monoclinic HfTaS2Se2 (Pm, No. 6), 2D sheet, 1 layer by PET-OMat-S (machine-learned potential) (remark: doubtful: it includes the strain energy of another functional's geometry) -> formation energy -1.17 eV per atom
tetragonal Al3As2Sb (I-4m2, No. 119), neutral antisite arsenic on the antimony sublattice, 30-atom cell, from the pure elements by PBEsol -> formation energy -0.75 eV
cubic AuGe2 (Fm-3m, No. 225), (311)-oriented surface, 5.6 Å film by LDA -> surface energy 0.89 J/m²
monoclinic BiSb3Se2Te4 (Cm, No. 8), 2D sheet, 2 layers by HSE06@PBE -> theoretical band gap 0.64 eV
Sb4S3Te2Se (Pm) by RPBE -> theoretical band gap 0.46 eV
TaSiC2 (R3m), (11-20) surface, 4.8 Å film by PBEsol -> work function 4.53 eV
rhombohedral Sb by PBE -> volume 31.9 Å³ per atom; vs expt.: volume = 30.14 Å³/atom (diffraction)
monoclinic In2GaSb2As (Cm, No. 8) by r²SCAN (remark: doubtful: it includes the strain energy of another functional's geometry) -> formation energy -0.27 eV per atom
baddeleyite-type NbNO (P21/c, No. 14), (001)-oriented surface, 10.2 Å film by PBEsol -> electron affinity 5.33 eV
ZnInAlO4 (R3m), (11-20) surface, 6.6 Å film by SevenNet-l3i5 (machine-learned potential) -> surface energy 1.00 J/m²
trigonal LiInTe2 (P3m1, No. 156), (11-20)-oriented surface, 6.8 Å film by PBEsol -> electron affinity 4.21 eV
monoclinic Bi4O4IBr3 (Pm, No. 6) by PBEsol -> bulk modulus 35 GPa
rock-salt CdSe, (001)-oriented surface, 17.2 Å film by PBEsol -> work function 5.16 eV
hexagonal TiTaSi2 (P-6m2, No. 187), (010)-oriented surface, 5.8 Å film by r²SCAN -> density of states within about 0.2 eV of the Fermi level 0.698 states/eV per atom
FeB-type TiSi by SCAN -> density of states within about 0.4 eV of the Fermi level 0.358 states/eV per atom
cubic Ti4Ni4Si3Ge (P-43m, No. 215) by PBEsol -> density 5.710 g/cm³, mean distance to the nearest neighbour 2.387 Å, lattice constant a 5.535 Å, mean distance from Si to its 4 nearest neighbours 2.387 Å, mean distance from Ge to its 4 nearest neighbours 2.426 Å
orthorhombic Y2InN3 (Immm, No. 71), neutral vacancy on the yttrium sublattice, 30-atom cell, from the pure elements by MACE-MPA-0+D3(BJ) (machine-learned potential) -> formation energy 7.16 eV
monoclinic Ga3AlP2As2 (Cm, No. 8), (010)-oriented surface, 5.9 Å film by r²SCAN -> theoretical band gap 0.52 eV
HfZr (P-6m2) by r²SCAN -> formation energy 0.00 eV per atom
monoclinic ordered Sc0.75Al0.25N (C2/m, No. 12), (010)-oriented surface, 7.7 Å film by r²SCAN -> ionization energy 3.56 eV
Mg2H2O3 (P-3m1), F substituting for O (6-fold site), 1 in 12 by r²SCAN+D3(BJ) (remark: doubtful) -> net spin moment of the cell 0.124 μB, largest spin moment on one atom 0.003 μB
tetragonal Zr2TaC2N (I4/mmm, No. 139), (001)-oriented surface, 13.7 Å film by LDA -> work function 3.06 eV
L10 NiFe by PBEsol -> magnetic moment 1.60 μB per atom; vs expt.: NiFe (alloy, Fm-3m): saturation moment per atom = 1.64 μB (magnetic induction)
tetragonal ThPt2Si2 (P4/nmm, No. 129), (100)-oriented surface, 8.5 Å film by r²SCAN -> surface energy 1.53 J/m²
3C-SiC (F-43m, No. 216), (110)-oriented surface, 6.2 Å film, hydrogen-capped by PBE -> theoretical band gap 2.44 eV; vs expt.: bulk SiC (3C, F-43m): band gap = 2.39 eV
orthorhombic ordered Sn0.75Ge0.25O2 (Pmmm, No. 47) by PBE -> theoretical widest gap near the Fermi level 0.448 eV, theoretical gap between filled and empty levels 0.448 eV
Fe2Co, (001) film, about 12 Å thick ({110} on the underlying cubic axes) by PBE -> work function 4.76 eV
GeSnSTe (Amm2), sheet, 2 layers by rev-vdW-DF2 (remark: doubtful) -> electron affinity 4.39 eV
TaMn (Cmmm), (100) surface, 8.0 Å film by PBE -> surface energy 2.27 J/m²
rhombohedral ordered In0.2Al0.8P (R3m, No. 160), (11-20)-oriented surface, 3.9 Å film by PBEsol -> surface energy 0.73 J/m²
trigonal InGaAsSb (P3m1, No. 156), (11-20)-oriented surface, 6.4 Å film by PET-OMAD-S+D3(BJ) (machine-learned potential) -> surface energy 0.73 J/m²
Li2PdO2 (Immm), F substituting for O, 1 in 18 by PBEsol -> theoretical widest gap near the Fermi level 0.299 eV, theoretical gap between filled and empty levels 0.142 eV